Simulation summary

## BaSrHfZrO6 [Pmmm]
r2SCAN results
electron effective mass m*: 0.51 m_0

## W2Mo2Se5Te3 [P3m1]
PET-OMat-S+D3(BJ) (machine-learned potential) results
minimum optical phonon frequency ω_min at the Γ point (imaginary modes negative): 14.79 1/cm

## spinel MgTi2O4, P = 2.5 GPa
r2SCAN results
cell volume per atom: 11 Å^3/atom

## MgGe3Zn2O6 [P3m1]
SevenNet-0 (machine-learned potential) results
E_f: -1.3 eV per atom

## Re3Co5 [#25]
MACE-MPA-0 (machine-learned potential) results
compression modulus: 258 GPa

## Ti3IrSi4 [#6]
PBE results
remark: doubtful: it includes the strain energy of another functional's geometry
E_f: -0.6 eV per atom

## IrNiSi2 [#31]
PBEsol results
N(E) within ~0.2 eV of E_F: 0.179 states/eV per atom

## Mo2Te3S, sheet
PBE results
computed electronic band gap: 1.1 eV

## Fe3Pt4Ni5 [#47]
MACE-MPA-0 (machine-learned potential) results
remark: without LO-TO splitting
ω_max(Γ): 242 1/cm

## SrCu2O3 [#65], P = 3 GPa
PET-OMat-S (machine-learned potential) results
cell volume per atom: 13 Å^3/atom

## Sr3CrN3 [#176]
PBEsol results
N(E) within ~0.4 eV of E_F: 0.270 states/eV per atom

## ScGe2SbTe5 [#156], ε_[11-20] = +2.4%, uniaxial
rev-vdW-DF2 results
computed electronic band gap: 0.3 eV

## W2S3Te [#26], ε_[100] = -2.4%, uniaxial
PBE+D3(BJ) results
cell volume per atom: 19 Å^3/atom

## NaLiAs2F12 [#166]
WC results
computed minimum direct band gap: 4.844 eV

## MoAl2 [#123]
PET-OMat-S (machine-learned potential) results
minimum optical phonon frequency ω_min at the Γ point (imaginary modes negative): 156.5 1/cm

## K2ZrO3 [#62]
r2SCAN results
lattice parameter a: 5.885 Å
b-axis lattice constant: 10.46 Å
cell parameter along the c axis: 6.960 Å
D_calc: 3.372 g/cm^3
mean NN distance: 2.219 Å
shortest bond length from O to its first coordination sphere: 1.909 Å
expt.: a = 5.93, b = 10.48, c = 7.03 Å (diffraction, on the paper's own axes), density 3.3 g/cm³ (single crystal, X-ray density, X-ray diffraction)